DFT results

[DFT (LDA)] As2NbTe3 (space group P-3m1): V/N = 24.5 Å3/atom
[PET-OMat-S (machine-learned potential)] HgBa2As2 (space group Cmc21), -1.6% biaxial strain parallel to (001): V/N = 33.3 Å3/atom
[r2SCAN+D3(BJ)] C3H6N8 (space group P-1), 1 GPa: V/N = 8.0 Å3/atom [lab value: C3H6N8 (P-1) at ambient pressure: volume = 8.57 Å³/atom (150 K, diffraction)]
[DFT-PBEsol] Nb2SbO7F (space group Cmmm), +1.5% biaxial strain parallel to (001): V/N = 12.3 Å3/atom
[DFT-PBEsol] Sr2IrPtGa4 (space group Amm2), -1.5% biaxial strain in the (001) plane: V/N = 20.8 Å3/atom
[hybrid DFT (HSE06)] Bi2Ru (space group C2/m): V/N = 25.3 Å3/atom
[MACE-MPA-0 (machine-learned potential)] AgLa5S8 (space group I-4): V/N = 23.7 Å3/atom
[rev-vdW-DF2] TiZr3Se2Te6 (space group P2/m): V/N = 28.0 Å3/atom
[vdW-DF-cx] Ag3Ir2Sc3 (space group P-62m): V/N = 17.9 Å3/atom
[DFT (r2SCAN)] FeBaS2O8 (space group P-3m1), uniaxial strain ε = -1.5% along [0001]: V/N = 14.3 Å3/atom
[r2SCAN+D3(BJ)] WNbZr2S8 (space group Imm2): V/N = 20.6 Å3/atom
[DFT-PBEsol] NiLaCd2 (space group Cmcm): V/N = 20.9 Å3/atom
[DFT-PBEsol] MgHgSeTe (space group R3m): V/N = 30.9 Å3/atom
[r2SCAN+D3(BJ)-ATM] C8H12O4 (space group P-1): V/N = 8.0 Å3/atom [lab value: volume = 8.83 Å³/atom (296 K, diffraction)]
[DFT (r2SCAN)] MoTa2W6Nb3 (space group Immm), 4.5 GPa: V/N = 16.3 Å3/atom
[DFT-PBEsol] InCuCo2 (space group P4/mmm) (remark: doubtful: it relaxed to a cell whose proportions differ from the given one's by over 8%): V/N = 12.8 Å3/atom